La3LuO6 in P3m1, +3.6% uniaxial strain along [0001] by r2SCAN => cell volume per atom 16 Å^3/atom
MgCd3SeTe3 in P3m1 by PET-OMAD-S+D3(BJ) (machine-learned potential) => cell volume per atom 31 Å^3/atom
ordered AlP0.6As0.4 in Cm, at 2 GPa by r2SCAN => cell volume per atom 21 Å^3/atom
CsTlPdS2 in Cm by HSE06 => cell volume per atom 28 Å^3/atom
Na2PdS2 in Cmc21 by r2SCAN => cell volume per atom 20 Å^3/atom
cobalt monogermanide (CoGe) in Pnma, -1% biaxial strain in the (010) plane by r2SCAN+rVV10+SOC => cell volume per atom 13 Å^3/atom
Nb5W in Cmmm by HSE06 => cell volume per atom 17 Å^3/atom
Nb4Mo in I4/m, -0.5% biaxial strain in the (001) plane by HSE06 => cell volume per atom 17 Å^3/atom
Hf3Te2 in I4/mmm, +4.5% uniaxial strain along [100] by r2SCAN+D3(BJ) => cell volume per atom 25 Å^3/atom
Cd3Hg2S4Te in Imm2, +3% biaxial strain in the (100) plane by HISS+SOC => cell volume per atom 28 Å^3/atom
Al4NP2Sb in P3m1 by MS-PBEl => cell volume per atom 20 Å^3/atom
Mo3Cu2 in I4/mmm by SevenNet-l3i5 (machine-learned potential) (remark: doubtful: it relaxed to a cell whose proportions differ from the given one's by over 8%) => cell volume per atom 15 Å^3/atom
CsAuHgTe2 in Cmme by rev-vdW-DF2 => cell volume per atom 38 Å^3/atom
alpha-tin monosulfide in Pnma by PBEsol (remark: doubtful: it relaxed to a cell whose proportions differ from the given one's by over 8%) => cell volume per atom 23 Å^3/atom [experiment: volume 24.54 Å³/atom (diffraction)]
YScIn2N4 in P4/mmm, +2.4% biaxial strain in the (001) plane by r2SCAN => cell volume per atom 13 Å^3/atom
tantalum diarsenide (TaAs2) in C2/m by PET-OMAD-S (machine-learned potential) => cell volume per atom 18 Å^3/atom
LaIrSiN in P4/nmm by OFR2 => cell volume per atom 16 Å^3/atom
Y2InBiO7 in Ama2 by r2SCAN => cell volume per atom 13 Å^3/atom
greenockite (cadmium sulfide), +1% uniaxial strain along [0001] by AM05 => cell volume per atom 25 Å^3/atom [experiment: unstrained CdS (P63mc): volume 25.12 Å³/atom (diffraction)]
NaAg2GaCl6 in R3 by PBEsol => cell volume per atom 22 Å^3/atom
ZnSc2SnN4 in I-4 by TM => cell volume per atom 14 Å^3/atom
AuYO2 in P63/mmc by SevenNet-0 (machine-learned potential) => cell volume per atom 15 Å^3/atom
HgGa4P4S in R3m by r2SCAN => cell volume per atom 21 Å^3/atom
K2ThBr6 in P-31m by rVV10 => cell volume per atom 39 Å^3/atom
niobium disilicide (NbSi2) in Cmcm by HSE06 => cell volume per atom 15 Å^3/atom [experiment: NbSi2 (P6222): volume 14.60 Å³/atom (diffraction)]
SrLaAuSTe2 in Cmcm, -1.6% biaxial strain in the (001) plane by r2SCAN+rVV10 => cell volume per atom 28 Å^3/atom
TaRh3 in P63/mmc by r2SCAN => cell volume per atom 14 Å^3/atom [experiment: TaRh3 (Pm-3m): volume 14.38 Å³/atom (diffraction)]
K2Li2ZrSe4 in C2/m by PBEsol => cell volume per atom 24 Å^3/atom
NaSnCl3 in Cmc21 by rVV10 => cell volume per atom 28 Å^3/atom
K4AuHCl2 in P2/m by r2SCAN => cell volume per atom 31 Å^3/atom
InAsS in P21/m by HSE06 => cell volume per atom 23 Å^3/atom
Ba2AgO4 in I4/mmm by r2SCAN => cell volume per atom 16 Å^3/atom